Calculated properties

[r²SCAN] hexagonal YHfRe3Os (P63mc), (11-21) surface plane: surface energy σ = 2.79 J m⁻²
[r²SCAN] tetragonal TaVC2 (I41/amd): rigidity modulus = 208 GPa, elastic modulus = 505 GPa
[r²SCAN+rVV10] orthorhombic Ga2SiSe5 (C2221): average volume per atom = 24.6 Å3/atom
[r²SCAN] fluorite-type CuAl2: K0 = 108 GPa; vs lab value: CuAl2 (I4/mcm): bulk modulus = 113.4 GPa (4.2 K, ultrasonic pulse-echo)
[r²SCAN] orthorhombic PtSi (Pnma), (101) surface: surface energy σ = 1.40 J m⁻²
[r²SCAN] orthorhombic SrCaNF (Pmmn), (001) surface plane: semilocal ionization energy = 1.60 eV, semilocal electron affinity χ = E_vac − EC = -0.33 eV
[r²SCAN+rVV10] cubic ZnBe3Te4 (P-43m): mass per unit volume = 5.26 g/cc, decomposition energy ΔEd (compound minus competing phases) = 17 meV atom⁻¹, cohesive energy per atom = 3.38 eV/atom
[r²SCAN] Sc2O (P-3m1), (01-11) surface (remark: on (01−11), with the saddle 0.04 eV below the gas): r2SCAN activation energy for H2 dissociation from the gas phase = 0 eV